Computed values

r²SCAN+SOC gives Si<sub>As</sub> (site 3 of 3) in Al<sub>5</sub>BN<sub>3</sub>As<sub>3</sub> (space group P3m1) (1 in 12) an energy of substitution of 1.21 eV.
HSE06 predicts that the (11-20) surface of MgYRh4Sb2 (space group R-3m) (11.1 Å film) has a work function of 3.93 eV.
HSE06 predicts that Ir<sub>Pt</sub> in Al<sub>3</sub>PtTaTi (space group Amm2) (1 in 6) has an average DOS within approximately ±0.4 eV of the Fermi level of 0.359 states/eV per atom.
HSE03 predicts that the (10-10) surface of RhSr<sub>6</sub>Sb<sub>2</sub> (space group P-62m) (15.0 Å film) has a work function of 2.40 eV.
PBEsol+DMFT gives Fe<sub>Cr</sub><sup>0</sup> in GaFe<sub>2</sub>CrC (space group P4/mmm) (30-atom cell) a largest local d moment surviving at long times in the paramagnet of 1.461 μB and a largest instantaneous d-shell magnetic moment of 2.420 μB.
HSE06 predicts that the (11-20) surface of IrRhZn4Si2 (space group P-6m2) (6.0 Å film) has a calculated E<sub>g</sub> of 0.00 eV.
r²SCAN gives Va<sub>O</sub><sup>0</sup> in ZnLa<sub>3</sub>O (space group Imma) (30-atom cell) an average outward breathing displacement of the defect's nearest neighbours of 0.043 Å and a largest displacement magnitude among host-lattice atoms of 0.228 Å.
HSE06 gives Ga<sub>4</sub>Ag<sub>4</sub>Se<sub>3</sub>S<sub>5</sub> (space group P1) a cell volume per atom of 23.0 A^3/atom.
BEEF-vdW gives the (101) surface of V<sub>3</sub>Ti (space group P4/nmm) (8.7 Å film) an average DOS within approximately ±0.2 eV of the Fermi level of 1.450 states/eV per atom.
TM gives In<sub>Ti</sub> in TiCu<sub>2</sub>Rb<sub>2</sub>S<sub>4</sub> (space group P4<sub>2</sub>/mcm) (1 in 4) (remark: doubtful: the moment doesn't fit the electron count, so bands are partly filled on this k-mesh) a calculated maximum bandgap in the neighbourhood of the Fermi energy of 1.784 eV and a calculated energy gap between occupied and unoccupied states of 0.000 eV. In experiments on undoped TiCu2Rb2S4 (P42/mcm), the optical gap is 2.19 eV (at an unstated temperature, from optical measurements).
r²SCAN predicts that the (110) surface of MnMoTa<sub>2</sub> (space group P4/mmm) (6.6 Å film) has an average DOS within approximately ±0.2 eV of the Fermi level of 0.816 states/eV per atom and a highest spin magnetic moment among all atomic sites of 3.376 μB.
PBEsol predicts that Pd<sub>5</sub>NbMg<sub>4</sub> (space group P4/mmm) has a cell volume per atom of 15.5 A^3/atom.
HSE06 predicts that Ga<sub>2</sub>Al<sub>3</sub>N<sub>3</sub>As<sub>2</sub> (space group C2) has a Ga<sub>5</sub>N<sub>3</sub>As<sub>2</sub>–Al<sub>5</sub>N<sub>3</sub>As<sub>2</sub> mixing energy (C2 endmembers as reference) of 33.74 meV/atom.
r²SCAN predicts that Va<sub>Ta</sub><sup>0</sup> in FeTa (space group Pm-3m) (32-atom cell) has an average outward breathing displacement of the defect's nearest neighbours of 0.084 Å and a largest displacement magnitude among host-lattice atoms of 0.109 Å.
r²SCAN predicts that Bi substituting for Sb in famatinite Cu3SbS4 (space group I-42m) (1 in 4) has an energy of substitution of 0.23 eV.
HISS gives the (10-10) surface of LaLi<sub>2</sub>NaP<sub>2</sub> (space group P-3m1) (11.1 Å film) a calculated E<sub>g</sub> of 1.42 eV.